Computed values

Formula; Symmetry; System; Functional; Remark; Result; lab value
Sc2SiO5; I4_1/amd; -; MACE-MPA-0 (machine-learned potential); -; mean atomic volume 13 Å³/atom; -
ruthenium platinum nickel germanide RuPt4NiGe4; Amm2; C_i⁰, 30-atom cell; PBEsol; -; N(E) within ~0.4 eV of E_F 0.452 states/eV per atom; -
1T-SnSe2; P-3m1; P_Se, 1 in 18; r²SCAN+D3(BJ); -; ΔE_sub 2.0 eV; -
CoPt2Cu4; Immm; -; MACE-MPA-0 (machine-learned potential); -; lowest ω_opt(Γ) (< 0 if imaginary) 46.39 cm^-1; -
SrVO3; P21/m; (010) surface, 4.0 Å film; HSEsol; -; maximum local spin moment 0.771 Bohr magnetons; -
Ca6Sn2NS; Fm-3m; -; LDA; -; N(E) within ~0.4 eV of E_F 0.501 states/eV per atom; -
Ge2Si5C; Cm; -; HSE06; doubtful; calculated minimum direct band gap 0.479 eV; -
SnGe5C2; P1; -; r2SCAN; -; "lattice constant a 3.707 Å; b-axis lattice constant 6.299 Å; c-axis lattice parameter 6.506 Å"; -
scandium gallium aluminum nitride ScGaAl6N8; Pm; Va_N⁰ (site 2 of 8), 32-atom cell; r2SCAN; -; "total magnetic moment per cell 1 Bohr magnetons; maximum local spin moment 0.125 Bohr magnetons"; -
intermetallic FeIr4; C2/m; Cu_Fe, 1 in 6; HSE06; doubtful: it includes the strain energy of another functional's geometry; ΔE_sub 1.0 eV; -
intermetallic Rh2Pd7; P-31m; -; PBEsol; without LO-TO splitting; highest Γ-point phonon frequency 216 cm^-1; -
TaCo2Al; Fm-3m; Bi substituting for Ta, 1 in 8; MS-PBEl; doubtful: it includes the strain energy of another functional's geometry; ΔE_sub 3.2 eV; -
titanium chromium phosphide TiCrP; P-62m; -; r2SCAN; -; "N(E) within ~0.4 eV of E_F 0.582 states/eV per atom; Voigt–Reuss–Hill shear modulus 132.0 GPa; Hill Young's modulus E_H 329.1 GPa; C11 391.4 GPa; C12 148.7 GPa; C13 134.2 GPa"; -
intermetallic Sc4Pt3Ga; R-3m; -; HSEsol; -; N(E) within ~0.4 eV of E_F 0.432 states/eV per atom; -
Ti2TaNi2Al5; P4/mbm; neutral Ta-on-Ni antisite, 40-atom cell; r²SCAN+rVV10; -; N(E) within ~0.4 eV of E_F 0.570 states/eV per atom; -
Y8Ni; P-62m; Er substituting for Y (14-fold site), 6.25% Er; PBEsol; -; "N(E) within ~0.4 eV of E_F 1.468 states/eV per atom; spin polarization around the Fermi energy -15.70 %; maximum local spin moment 2.530 Bohr magnetons"; -
magnesium zinc oxide MgZn3O4; P2_1/m; -; r²SCAN-L; -; "calculated largest energy gap near the Fermi level 1.897 eV; calculated highest occupied to lowest unoccupied eigenvalue gap 1.897 eV"; Mg0.25Zn0.75O (alloy, wurtzite, P63mc): band gap 3.8 eV (film, 300 K, optical absorption)
intermetallic AuGa2; I4/mmm; Zn_Ga, under -1% of biaxial strain in the (001) plane, 1 in 16; r²SCAN+D3(BJ); -; N(E) within ~0.4 eV of E_F 0.290 states/eV per atom; -
Ta3Nb2CrC6; P3m1; Fe substituting for Cr, 1 in 4; PBEsol; -; "N(E) within ~0.4 eV of E_F 0.385 states/eV per atom; spin polarization around the Fermi energy 5.43 %; total magnetic moment per cell 6.222 Bohr magnetons; maximum local spin moment 1.646 Bohr magnetons"; -
niobium boride Nb3B4; Immm; (010)-oriented surface, 4.9 Å film; HSE06; -; E_vac − E_F 4.4 eV; Nb3B4 (Immm): work function 3.89 eV (298 K)
hafnium tin selenide HfSn2Se6; R-3; atomically thin sheet, 1 layer; mBEEF; -; IP 6.7 eV; -
zirconium vanadium sulfide ZrVS4; Pc; -; PBEsol; -; "polycrystalline longitudinal sound velocity 5.780 km/s; shear sound speed (polycrystalline) 3.058 km/s; Debye temperature from elastic wave velocities 386.7 K"; -
magnesium cadmium telluride MgCd2Te3; Cc; Pb_Cd (site 2 of 2), 1 in 12; r2SCAN; -; ΔE_sub 0.8 eV; -
Ta4Au; Fmmm; -; BEEF-vdW; -; N(E) within ~0.2 eV of E_F 0.965 states/eV per atom; -